First-principles data

Task: estimate the DFT-r2SCAN result for Mn5Al8 in I-43m, cubic.
Answer: V/N 14.2 Å³/atom

Task: estimate the DFT-r2SCAN result for In8Sb(AsF6)7F6 in R-3, rhombohedral.
Answer: V/N 15.3 Å³/atom

Q: What does DFT-r2SCAN give for Bi2Mg4O9 in P-3c1?
A: The V/N is 11.5 Å³/atom.

Q: What does r2SCAN+rVV10 give for SnSe5 in C2/m?
A: The V/N is 25.3 Å³/atom.

Task: estimate the DFT-r2SCAN result for CdGa4As4S in R3m.
Answer: V/N 23.2 Å³/atom

Task: estimate the r2SCAN+rVV10 result for AgZn2Al in R-3m, rhombohedral.
Answer: V/N 15.3 Å³/atom

Task: estimate the DFT-r2SCAN result for Pr2W3O12 in C2/c, monoclinic.
Answer: V/N 14.9 Å³/atom

Q: What does DFT-r2SCAN give for CaZrMn4Si4 in P4/mmm, tetragonal?
A: The V/N is 15.3 Å³/atom.

Q: What does r2SCAN+U give for Sr4Ca3HgCo4(PO4)8 in P1?
A: The V/N is 12.6 Å³/atom.

Q: What does DFT-r2SCAN give for Zr3OsO in Cmcm?
A: The V/N is 16.9 Å³/atom.

Q: What does rev-vdW-DF2 give for Sn2Te3 in R-3m, rhombohedral?
A: The V/N is 31.7 Å³/atom.

When Sr2CaWO6 (P21/c) is measured, the volume is 13.84 Å³/atom (293 K, diffraction).
Task: estimate the DFT-r2SCAN result for Sr2CaWO6 in I4/m.
Answer: V/N 13.8 Å³/atom